r2SCAN predicts that LaRh3 [R-3m, no. 166] has a formation energy from the elements of -0.5 eV atom⁻¹.

r2SCAN predicts that Ca2HgZnS4 [I-42m, no. 121] has a formation energy from the elements of -1.3 eV atom⁻¹.

r2SCAN+rVV10 predicts that Rb2LiTbCl6 [Fm-3m, no. 225] has a formation energy from the elements of -2.5 eV atom⁻¹.

r2SCAN+rVV10 predicts that LiGeTe2 [P-1, no. 2] has a formation energy from the elements of -0.5 eV atom⁻¹.

r2SCAN gives Li4ZrTiN4 [P-3m1, no. 164] a formation energy from the elements of -1.2 eV atom⁻¹.

r2SCAN+rVV10 gives Ba6Zn7F26 [C2/m, no. 12] a formation energy from the elements of -3.4 eV atom⁻¹.

r2SCAN+rVV10 gives SrAl2Te4 [I422, no. 97] a formation energy from the elements of -1.0 eV atom⁻¹.

r2SCAN predicts that LaNi2SbAs [P4/nmm, no. 129] has a formation energy from the elements of -0.9 eV atom⁻¹.

r2SCAN gives TlGaSe2 [I4/mcm, no. 140] a formation energy from the elements of -0.7 eV atom⁻¹.

r2SCAN gives V2AlS [P63/mmc, no. 194] (spin-unpolarized) a formation energy from the elements of -0.4 eV atom⁻¹.

r2SCAN predicts that Na2Se2O7 [P-1, no. 2] has a formation energy from the elements of -1.2 eV atom⁻¹. Experimentally, Na2Se2O7 (phase not stated) has a formation enthalpy of -1327.1 kJ/mol, or -1.2504 eV/atom (single crystal, 298.15 K, from reaction with lead nitrate solution, solution calorimetry).

r2SCAN gives GdNiGe3 [Cmmm, no. 65] a formation energy from the elements of -0.6 eV atom⁻¹.

r2SCAN predicts that SrBi4O8 [P-1] has a formation energy from the elements of -1.4 eV atom⁻¹.

HSE06 predicts that CuInSiTe4 [I-4, no. 82] has a formation energy from the elements of -0.3 eV atom⁻¹.

r2SCAN gives TaWB [Cmcm, no. 63] a formation energy from the elements of -0.6 eV atom⁻¹.

r2SCAN+rVV10 predicts that Ba3Au4Sb4 [Immm, no. 71] has a formation energy from the elements of -0.8 eV atom⁻¹.

r2SCAN gives MgAl2S4 [Pnma, no. 62] a formation energy from the elements of -1.4 eV atom⁻¹.

r2SCAN predicts that TlZnF3 [Pm-3m, no. 221] has a formation energy from the elements of -2.3 eV atom⁻¹.

r2SCAN gives HfMnPt6 [P4/mmm] a formation energy from the elements of -0.8 eV atom⁻¹.

r2SCAN predicts that Y3Cu4Ge4 [Immm, no. 71] has a formation energy from the elements of -0.7 eV atom⁻¹.

r2SCAN gives ScRh18Zn10B8 [P4/mbm, no. 127] a formation energy from the elements of -0.5 eV atom⁻¹.

r2SCAN predicts that Ta8Sn [R-3, no. 148] has a formation energy from the elements of 0.0 eV atom⁻¹.

r2SCAN predicts that Ta54O [P-4m2, no. 115] (spin-unpolarized) has a formation energy from the elements of -0.1 eV atom⁻¹.

r2SCAN predicts that Zn2GaO2N [Cmc21, no. 36] has a formation energy from the elements of -1.3 eV atom⁻¹.

r2SCAN predicts that NaSr6Nb(BO3)6 [R-3, no. 148] has a formation energy from the elements of -3.0 eV atom⁻¹.

r2SCAN gives PbZrF6 [Cmme, no. 67] a formation energy from the elements of -3.5 eV atom⁻¹.

r2SCAN+rVV10 gives RbCdBr3 [Pnma, no. 62] a formation energy from the elements of -1.5 eV atom⁻¹. In the lab, it shows a formation enthalpy of -727 kJ/mol (by solution calorimetry).

HSE06 gives CaMg28CoCr2O32 [Fmm2, no. 42] a formation energy from the elements of -2.7 eV atom⁻¹.

r2SCAN predicts that ZrTiC [R3m] has a formation energy from the elements of -0.7 eV atom⁻¹.

r2SCAN predicts that LBO (LiB3O5) [Pna21, no. 33] has a formation energy from the elements of -2.6 eV atom⁻¹. Experimentally, it has a formation enthalpy of -1113.7 kcal/mol for Li2B6O10 (polycrystal, 298 K, solution calorimetry).

r2SCAN predicts that MnFeSi2 [P21, no. 4] has a formation energy from the elements of -0.3 eV atom⁻¹.

r2SCAN gives Y2Cu3Si [P21/m] a formation energy from the elements of -0.5 eV atom⁻¹.